Simulation summary

We ran GGA-PBEsol on fluorite-type nickel disilicide ((111) in-plane biaxial strain of +1.2%) and found that its volume per atom is 13.2 Å³ per atom. Experiment gives unstrained NiSi2 (Fm-3m) a volume of 13.17 Å³/atom (diffraction). When CHfN₃Ti₃ (Pm3̄m, cubic) (in the unit cell of HfZr₃CN₃) is calculated with HSE03, the calculated bandgap is 0.00 eV. When Ba2NCl (R-3m) is calculated with GGA-PBEsol (remark: without LO-TO splitting), the highest Γ-point phonon frequency is 359 1/cm. We ran BEEF-vdW on Mo2Ru (I4/mmm) and found that its heat of formation is 0.20 eV/atom. We ran GLLB-SC on BaC₄N₄PbS₄ (C2, monoclinic) (remark: doubtful) and found that its hole effective mass mh* harmonically averaged over directions is 1.311 m_e. When RbLiSnCl6 (P312) (at 2 GPa) is calculated with HSE, the calculated bandgap is 4.48 eV. When Ba₄CdMg (P4/mmm, tetragonal) is calculated with SevenNet-0 (machine-learned potential), the bulk elastic modulus is 13 GPa. We ran GGA-PBEsol on Cu₃IrPt₂ (P4/mmm, tetragonal) and found that its C33 is 258.6 GPa, its C44 is 103.2 GPa, its ħω_p (directional average) is 6.106 eV, its intraband plasma frequency ωp (E ∥ ab) is 6.625 eV, its Drude plasma energy ħω_p along the c axis is 4.908 eV and its ρ0λ averaged over transport directions is 6.316 10⁻¹⁶ Ω m². When Co₂NiRu₂ (P2/m, monoclinic) ((001) in-plane biaxial strain of -2%) is calculated with CHGNet 0.3.0 (machine-learned potential), the E(ε) − E(0) is 12.65 meV/atom and the mean in-plane stress σ∥ (positive = tensile) is -8.761 GPa. When MnSnZn (P4/nmm, tetragonal) is calculated with PET-OMat-S (machine-learned potential) (remark: not the ground state), the bulk elastic modulus is 64 GPa. When Cd3Hg2Zn2Te7 (R3m) is calculated with HISS, the calculated bandgap is 1.18 eV. When hexagonal GaInO₃ is calculated with HSE12, the calculated minimum direct energy gap is 4.038 eV. In the lab, GaInO3 (β-Ga2O3 type, C2/m) shows a band gap of 3.3 eV (approximate). We ran HSE on Cu2ZnSiS4 (Pc) (+1.2% biaxial strain in the (100) plane) and found that its calculated bandgap is 2.98 eV. Experimentally, unstrained Cu2ZnSiS4 (wurtz-stannite, Pmn21) has a band gap of 2.97 eV (300 K, indirect). When Ca₂SSe₂Sr (Immm, orthorhombic) is calculated with HSE, the volume per atom is 26.7 Å³ per atom. We ran HSE on Na₂Pt (Fm3̄m, cubic) and found that its calculated bandgap is 1.05 eV. When Sn4GeSe5 (R-3m) is calculated with GAM (remark: without LO-TO splitting), the highest Γ-point phonon frequency is 141 1/cm. When NbPtTa₃ (Cm, monoclinic) is calculated with GGA-PBEsol, the bulk elastic modulus is 222 GPa. We ran HSE on A15 AuTa₃ (Pm3̄n, cubic) (-0.5% uniaxial strain parallel to [001]) and found that its volume per atom is 17.7 Å³ per atom. Experimentally, unstrained AuTa3 (Pm-3n) has a volume of 17.78 Å³/atom (diffraction). When FeCd2Ag (P4/mmm) (+3% biaxial strain in the (001) plane, other dimensions held) is calculated with LDA, the density of states within about 0.2 eV of the Fermi energy is 0.628 states/eV per atom, the avg. Fermi velocity vF is 4.843 10⁵ m/s, the spin polarization around the Fermi energy is -46.08 % and the maximum local spin moment is 2.518 μ_B. We ran HISS on GaMgRu (Pmmm, orthorhombic) and found that its density of states within about 0.2 eV of the Fermi energy is 0.287 states/eV per atom, its avg. Fermi velocity vF is 7.861 10⁵ m/s, its arithmetic mean of the Voigt and Reuss shear moduli is 60.29 GPa, its Young's modulus E in the Hill approximation is 153.9 GPa, its νH is 0.277 and its polycrystalline longitudinal sound velocity is 5.660 km/s. We ran r²SCAN+rVV10 on CuNiPt₂Zr₈ (I4/mmm, tetragonal) and found that its volume per atom is 19.3 Å³ per atom. When Ba3Y (P4/mmm) is calculated with HSE (remark: doubtful), the avg. Fermi velocity vF is 2.270 10⁵ m/s. We ran r²SCAN+SOC on C₄SiTaTi₂ (P3m1, trigonal) and found that its density of states within about 0.2 eV of the Fermi energy is 0.267 states/eV per atom. When HfN₂TiZr₂ (Pm, monoclinic) is calculated with GGA-PBEsol, the volume per atom is 14.6 Å³ per atom. We ran TM on RhW₃ (Pm3̄n, cubic) and found that its density of states within about 0.2 eV of the Fermi energy is 1.117 states/eV per atom. We ran GGA-PBEsol on BeMgSn2As4 (I-4) and found that its electron effective mass m* is 0.06 m_e. We ran HSE on AlAs₃Ga₃Sb (Pm, monoclinic) and found that its calculated minimum direct energy gap is 0.868 eV. We ran r²SCAN on Pb₅S₄Te (P3m1, trigonal) and found that its frequency of the lowest Γ-point optical mode (negative values denote imaginary frequencies) is 10.27 1/cm. We ran HSE on AlC₂LiO₆ (R3̄, rhombohedral) and found that its calculated bandgap is 6.75 eV. When MgO₂Zn (Pmc2₁, orthorhombic) is calculated with GGA-PBEsol (remark: without LO-TO splitting), the highest Γ-point phonon frequency is 545 1/cm. We ran SCAN+rVV10 on CdCo3Al2 (P4/mmm) (remark: doubtful: it includes the strain energy of another functional's geometry) and found that its heat of formation is -0.28 eV/atom. When Y3AuZn2 (P4/mmm) is calculated with HSE, the heat of formation is -0.57 eV/atom.